r²SCAN run on SrGeO4H2 in I-42d finished: magnetic moment = 0.00 μB/atom
optB86b-vdW run on BaTe₂S in Cmcm finished: formation energy from the elements = -0.99 eV/atom
r2SCAN+U run on Li₂BaNiO₄ in I4̄2m finished: crystal density = 4.44 g/cc, E_hull (compound itself excluded from the hull) = 190 meV atom⁻¹
HSE06 run on Li₅PrO₄ in I4̄ (remark: 4f levels left out) finished: calculated lowest direct bandgap = 4.37 eV
r²SCAN run on GaVO4 in Cmcm, no spin finished: calculated lowest direct bandgap = 3.61 eV
r²SCAN run on CsTaCl₆ (cesium hexachlorotantalate(V)) in Pmn2₁ finished: magnetic moment = 0.00 μB/atom
r²SCAN run on CsAgCl₂ in P3₁21 finished: cell volume per atom = 36.5 Å³ per atom [experimental value: CsAgCl2 (Cmcm): volume = 29.84 Å³/atom (diffraction)]
r2SCAN+rVV10 run on RaBaI3 in Cmc21 finished: mass of iodine liberated in step 1 relative to initial sample mass = 17.1 %